1. tetragonal Cu1 Na4 O2 Rb1 Se1 (P4/mmm): DFT-PBEsol (remark: without LO-TO splitting) highest Γ-point phonon frequency 654 1/cm
2. RbKAuAs (Amm2): DFT-r2SCAN (remark: doubtful) low-frequency dielectric constant 11.7
3. AgSc2AsSe2 (I-4m2), +3% uniaxial strain along [100], other dimensions held: optB86b-vdW strain energy 5.087 meV per atom, longitudinal stress in uniaxial tension (+) or compression (−) 2.032 GPa
4. monoclinic ordered Zn$_{0.5}$Cd$_{0.5}$S$_{0.5}$Se$_{0.5}$ (Cm), -0.5% biaxial strain in the (001) plane: DFT (LDA) calculated direct gap E$_g$,dir 0.809 eV; vs observed: Zn0.5Cd0.5S0.5Se0.5 (wurtzite, P63mc): band gap 2.45 eV (film, 300 K, optical transmission)
5. HfZr3Zn2In2 (I4mm): DFT-r2SCAN atomic volume 20.0 A^3/atom
6. tetragonal As2 Bi1 Cs1 Zn4 (P4/mmm), +2% uniaxial strain along [001], other dimensions held: DFT-HSE06 lowest zone-centre optic mode frequency (negative when imaginary) -38.53 1/cm
7. monoclinic K2 Na2 O4 Si1 (C2/m): DFT-PBEsol atomic volume 13.6 A^3/atom
8. rhombohedral ordered Cd$_{0.6}$Hg$_{0.4}$Se (R3m), +0.5% biaxial strain in the (10-10) plane: DFT-r2SCAN calculated band gap 0.16 eV
9. monoclinic ordered Ga$_{0.75}$Al$_{0.25}$P$_{0.75}$Sb$_{0.25}$ (Cm): SevenNet-l3i5 (machine-learned potential) lowest zone-centre optic mode frequency (negative when imaginary) 67.93 1/cm
10. monoclinic H1 S2 Sb1 (C2/m): PBEsol+D3(BJ) (remark: without LO-TO splitting) highest Γ-point phonon frequency 2394 1/cm
11. trigonal ordered Ba$_{0.5}$Sr$_{0.5}$PdAs (P$\bar{3}$m1): optB88-vdW density of electronic states g(E) within roughly 0.2 eV on either side of the Fermi level 0.778 states/eV per atom
12. monoclinic K2 O5 S2 (P2$_1$/m), -1.5% biaxial strain in the (001) plane: PET-MAD-S 1.6+D3(BJ) (machine-learned potential) (remark: without LO-TO splitting) highest Γ-point phonon frequency 1160 1/cm